1. LiSrTiH6 (F-43m): PET-OMat-S (machine-learned potential) longitudinal speed of sound in a polycrystal 5.452 km/s, transverse speed of sound in a polycrystal 3.127 km/s, elastic Debye temperature 443.9 K
2. ordered AlSe0.5S0.5 (P-6m2): PBEsol+D3 calculated band gap 1.17 eV
3. Nb3HfO8 (Immm): MACE-MPA-0 (machine-learned potential) shear modulus (Hill average) 75.32 GPa, Young's modulus (Hill average) 203.2 GPa, Poisson's ratio (Hill average) 0.349, longitudinal speed of sound in a polycrystal 7.053 km/s, transverse speed of sound in a polycrystal 3.397 km/s, elastic Debye temperature 491.1 K
4. rock-salt BaS (Fm-3m): HSE03 calculated band gap 2.88 eV [measured: band gap 4.0 eV]
5. SnAl (P6_3/mmc), in the GaSn lattice: GGA-PBE (remark: without LO-TO splitting) highest zone-center phonon 226 cm-1
6. W2GaCuO8 (P2), (100) plane strained biaxially by -1.5%: GGA-PBEsol calculated smallest direct gap 0.647 eV
7. Al3NiCoIr (P3m1): MACE-MPA-0 (machine-learned potential) (remark: without LO-TO splitting) highest zone-center phonon 338 cm-1
8. Sn6Mn6Sc (P6/mmm), spins antiparallel between neighbouring (0001) planes: GGA-PBEsol magnetic moment 0.00 μB/atom
9. Sn2Ge5Se7 (C2/m): WC formation energy -0.33 eV/atom
10. Zn5CdS3Se3 (Cm): PET-OMat-S (machine-learned potential) shear modulus (Hill average) 25.89 GPa, Young's modulus (Hill average) 67.67 GPa, Poisson's ratio (Hill average) 0.307, longitudinal speed of sound in a polycrystal 4.455 km/s, transverse speed of sound in a polycrystal 2.352 km/s, elastic Debye temperature 275.9 K
11. ZrMoN2 (P-6m2), -0.5% biaxial strain in the (0001) plane: GGA-PBEsol volume 10.7 Å³/atom
12. Cs6OCl4 (R-3c), uniaxial strain ∥ [11-20]: -1.6%: GGA-PBEsol lattice constant a 13.12 Å, lattice constant c 16.57 Å, density 3.891 g/cm³, mean distance to the nearest neighbour 3.042 Å, shortest distance from O to its first shell of neighbours 2.804 Å, longest distance from O to its first shell of neighbours 2.819 Å [measured: unstrained Cs6OCl4 (R-3c): a = 13.247, c = 16.58 Å (diffraction)]
13. WTa4C5 (I4/m), uniaxial strain ∥ [001]: +3%: GGA-PBEsol density of states within about 0.2 eV of the Fermi level 0.363 states/eV per atom
14. BiSb (bismuth antimonide) (P4/mmm), starting from the Pm structure: r2SCAN meta-GGA volume 32.1 Å³/atom
15. ordered Zr0.5Ti0.5Ge (P-6m2), initial structure: P-6m2: r2SCAN meta-GGA volume 18.8 Å³/atom
16. rutile titanium(IV) oxide, (001) plane strained biaxially by -2%: GFN1-xTB (tight binding) energy relative to the unstrained cell 6.008 meV/atom, mean in-plane stress, positive in tension -5.429 GPa
17. In4NAs3 (Cmmm): SevenNet-l3i5 (machine-learned potential) formation energy 0.14 eV/atom
18. MgCuSe2 (R3m), uniaxial strain ∥ [0001]: -1%: PET-OMat-S (machine-learned potential) volume 23.7 Å³/atom
19. zinc-blende SiGe (F-43m): PET-OMAD-S (machine-learned potential) shear modulus (Hill average) 46.44 GPa, Young's modulus (Hill average) 115.9 GPa, elastic constant C11 120.8 GPa, elastic constant C12 54.39 GPa, elastic constant C44 58.12 GPa, Poisson's ratio (Hill average) 0.248
20. FeCoSi4 (Fd-3m): GGA-PBE formation energy -0.37 eV/atom
21. AlCrTiC (P-3m1), (0001) plane strained biaxially by -2%: GGA-PBE lattice constant a 2.903 Å, lattice constant c 13.29 Å, density 4.753 g/cm³, mean distance to the nearest neighbour 2.179 Å, shortest distance from Cr to its first shell of neighbours 1.974 Å, longest distance from Cr to its first shell of neighbours 1.974 Å
22. V2MgNa2O7 (P-42_1m): PBE+U largest spin moment on one atom 0.000 μB
23. ordered InSe0.75S0.25 (P3m1): PBE+D3(BJ) bulk modulus 29 GPa
24. InAl2Sb3 (I-4m2): PET-MAD-S 1.6+D3(BJ) (machine-learned potential) formation energy -0.21 eV/atom